First-principles data

| crystal | space group | case | functional | remark | result | experiment |
|---|---|---|---|---|---|---|
| Ag5Sb | Pmmn, orthorhombic | - | r2SCAN | - | bulk modulus 90 GPa | - |
| YSiTe3 | P-1, triclinic | - | r2SCAN+rVV10 | - | energy of a vacancy of Te in a face 1.92 eV | - |
| ReAl | P4/nmm, tetragonal | - | r2SCAN | - | volume 14.1 Å³/atom | - |
| HfAl4C4 | P-6m2, hexagonal | neutral Al vacancy (VAl), μ_Al at the Al-rich limit | r2SCAN | - | formation energy 1.19 eV | - |
| ZnAlSbTe | Pca21, orthorhombic | Zr incorporated on the Al sublattice (ZrAl) | the study of a defect in HSE06 (with r2SCAN+rVV10's lattice and size correction) | - | Zr's donor level below the conduction-band bottom, by HSE06 1.01 eV; defect's acceptor level by HSE06, above the valence-band top 1.79 eV; defect's deepest level by HSE06, from the nearer band edge 1.01 eV | - |
| Zr28Ti8In8Pb5SnC20Bi6Te | Cm | - | r2SCAN | - | density 7.60 g/cm³; energy above competing phases 55 meV/atom; cohesive energy 5.97 eV/atom; states at Fermi level 0.30 per eV per atom | - |
| GaAl3P4 | Pmn21, orthorhombic | - | r2SCAN | - | density 2.78 g/cm³; energy above competing phases 9 meV/atom; cohesive energy 4.08 eV/atom | - |
| Zr2TiC3 | C2/m, monoclinic | - | r2SCAN | - | net magnetic moment 0.00 μB/atom | - |
| PbNb2O6 | C2/c | - | HSE06 | - | computed least direct gap 3.96 eV; computed band gap with spin-orbit coupling 3.90 eV | - |
| ε-Bi2O3 | - | ion: Cu, by: interstitial, directions: 1 | a search for hops corrected in HSE06 (with a learned potential, which alone relaxed some or all structures) | here with no correction for the supercell's size | migration barrier for interstitial Cu along the easiest path, by HSE06 0.44 eV | - |
| CaLaAl2O5F | Cmc21 | - | r2SCAN | - | computed band gap 4.75 eV | - |
| TiW7(201) slab | P4/mmm, tetragonal | - | r2SCAN | - | surface energy 3.70 J/m2 | - |
| Hf2CN | R-3m, rhombohedral | - | r2SCAN | - | mean surface energy of the equilibrium shape 1.74 J/m²; share of the equilibrium shape on its main form of face 99 %; flatness of the equilibrium shape 1; elongation of the equilibrium shape 1; sphericity of the equilibrium shape 0.81; formation energy of a 5 nm particle -1.365 eV per atom | - |
| Na6LaSb3 | R-3m | - | r2SCAN | - | shear modulus 19 GPa; Young's modulus 48 GPa | - |
| orthorhombic CaTiO3 | - | - | r2SCAN+U | - | volume 11.2 Å³/atom | volume = 11.18 Å³/atom (diffraction) |
| Al2Ti5N3 | R-3m, rhombohedral | - | r2SCAN | - | density 4.51 g/cm³; energy above competing phases 9 meV/atom; cohesive energy 5.92 eV/atom; states at Fermi level 0.53 per eV per atom | - |